formula	space group	system	experiment	functional	result
Al4Sb3P	P-43m	-2% biaxial strain in the (001) plane	-	PBEsol	crystal density 3.980 g cm⁻³; avg. NN distance rNN 2.500 angstrom; shortest Al–X distance (X in the first shell) 2.421 angstrom; d_max from Al to its first coordination shell 2.633 angstrom; out-of-plane strain ε⊥ for the (001) orientation 1.977 %
In3P2As	P63mc	-	-	LDA	crystal density 5.192 g cm⁻³; avg. NN distance rNN 2.543 angstrom; a-axis lattice constant 4.161 angstrom; lattice parameter c 20.53 angstrom
hexagonal C2NbTa	P-6m2	-	-	PBEsol	crystal density 9.585 g cm⁻³; avg. NN distance rNN 2.126 angstrom; a-axis lattice constant 3.682 angstrom; lattice parameter c 4.396 angstrom; ⟨dNN⟩ (C site, 4-fold coordination) 2.144 angstrom
rhombohedral zinc tin nitride	R-3m	-	-	PBE	crystal density 7.587 g cm⁻³; avg. NN distance rNN 2.249 angstrom; a-axis lattice constant 3.205 angstrom; lattice parameter c 15.65 angstrom; ⟨dNN⟩ (Sn site, 6-fold coordination) 2.233 angstrom
cubic AgCl6K2W	Fm-3m	-	-	PBEsol	crystal density 3.830 g cm⁻³; avg. NN distance rNN 2.648 angstrom; a-axis lattice constant 10.03 angstrom; ⟨dNN⟩ (Cl site, 2-fold coordination) 2.509 angstrom
Ta	Im-3m	+1.5% biaxial strain in the (001) plane	unstrained Ta (Im-3m): density = 16.65 g/cm³ (initial density of shock-compression samples)	PBEsol	crystal density 16.78 g cm⁻³; avg. NN distance rNN 2.855 angstrom; shortest Ta–X distance (X in the first shell) 2.855 angstrom; d_max from Ta to its first coordination shell 2.855 angstrom; out-of-plane strain ε⊥ for the (001) orientation -1.788 %
tetragonal BaHf2O6Sn	P4/mmm	-	-	PBEsol	crystal density 8.386 g cm⁻³; avg. NN distance rNN 2.226 angstrom; a-axis lattice constant 4.126 angstrom; lattice parameter c 8.247 angstrom; ⟨dNN⟩ (Sn site, 12-fold coordination) 2.907 angstrom
monoclinic Al6AsN5	Pm	-	-	PBEsol	crystal density 3.534 g cm⁻³; avg. NN distance rNN 1.934 angstrom; a-axis lattice constant 5.651 angstrom; lattice constant b 3.185 angstrom; lattice parameter c 8.013 angstrom; conventional unit cell angle β 90.33 degrees
tetragonal Fe2GdGe2	I4/mmm	-	a = 3.989 Å (ThCr2Si2 type, powder, X-ray diffraction)	PBE	crystal density 8.420 g cm⁻³; avg. NN distance rNN 2.501 angstrom; a-axis lattice constant 4.023 angstrom; lattice parameter c 10.10 angstrom; ⟨dNN⟩ (Fe site, 4-fold coordination) 2.343 angstrom
tetragonal scandium orthotantalate	I-4m2	-	-	PBE	crystal density 5.943 g cm⁻³; avg. NN distance rNN 2.006 angstrom; a-axis lattice constant 3.954 angstrom; lattice parameter c 10.36 angstrom; ⟨dNN⟩ (Sc site, 4-fold coordination) 2.067 angstrom
murashkoite (iron(III) phosphide)	-	-	density = 6.07 g/cm³ (MnP type, 298 K), a = 5.197, b = 3.099, c = 5.794 Å (orthorhombic MnP-type, 300 K, Pnma setting, diffraction, on the paper's own axes)	PBE	crystal density 6.353 g cm⁻³; avg. NN distance rNN 2.227 angstrom; a-axis lattice constant 5.159 angstrom; lattice constant b 3.048 angstrom; lattice parameter c 5.771 angstrom; ⟨dNN⟩ (P site, 6-fold coordination) 2.289 angstrom
trigonal Hf2SeTe3	P3m1	-	-	PBE+D3(BJ)	crystal density 8.134 g cm⁻³; avg. NN distance rNN 2.819 angstrom; a-axis lattice constant 3.792 angstrom; lattice parameter c 13.42 angstrom; ⟨dNN⟩ (Hf site, 6-fold coordination) 2.838 angstrom